Simulation summary

Calculations on Ba2Cu2CoO2Se2 (space group I4/mmm) with PBEsol yield a total magnetic moment per atom of 0.23 μB/atom.
Calculations on tetragonal La2Mn2O3Te2 (space group I4/mmm) with PBEsol yield a total magnetic moment per atom of 0.00 μB/atom.
Calculations on monoclinic magnesium vanadium oxide (Mg3VO4) (space group P2/c) with r2SCAN yield a total magnetic moment per atom of 0.00 μB/atom.
With PBEsol, we obtain for tetragonal ZrCo2Sn intermetallic (space group I4/mmm) a total magnetic moment per atom of 0.50 μB/atom. In the lab, ZrCo2Sn (Fm-3m) shows a saturation moment per atom of 0.4525 μB.